Calculated properties

When TiB2 (P6/mmm) is measured, the resistivity is 6.6 μΩ cm (single crystal, 298 K, four-point ac impedance). r²SCAN gives hexagonal TiB2 a phonon-limited resistivity at 300 K of 6.9 μΩ cm.
As measured, unstrained CaSi2 (P-3m1) has a volume of 22.25 Å³/atom (diffraction). GGA-PBEsol predicts that 3R-CaSi2 (uniaxial [1-100] strain of +1.2%) has a volume of 22.0 Å³/atom.
PET-OMAD-S (machine-learned potential) predicts that pyrite-type RuTe2 has a bulk modulus of 111 GPa.
When Mo (Im-3m) at ambient pressure is measured, the volume is 15.58 Å³/atom (diffraction). spline MEAM (force field) gives Mo (Im-3m) (at 7.5 GPa) a volume of 15.4 Å³/atom.
PET-OMAD-S (machine-learned potential) gives rhombohedral Al2TiB6 (R-3m, No. 166) a bulk modulus of 219 GPa.
PET-MAD-S 1.6 (machine-learned potential) gives rhombohedral SnLi8O6 (R-3, No. 148) a mean lattice thermal conductivity at 300 K of 4.859 W/(m K), a lattice thermal conductivity across the c axis at 300 K of 4.503 W/(m K), a lattice thermal conductivity along the c axis at 300 K of 5.573 W/(m K) and a mean lattice thermal conductivity at 300 K with a single isotope of each element of 4.889 W/(m K).
r²SCAN gives orthorhombic W3Ta (Cmmm, No. 65) a lowest optical phonon at the zone centre (negative if imaginary) of 96.40 cm⁻¹.
SevenNet-l3i5 (machine-learned potential) predicts that ZrWAl6 (P4/mmm) has a formation energy of -0.35 eV/atom.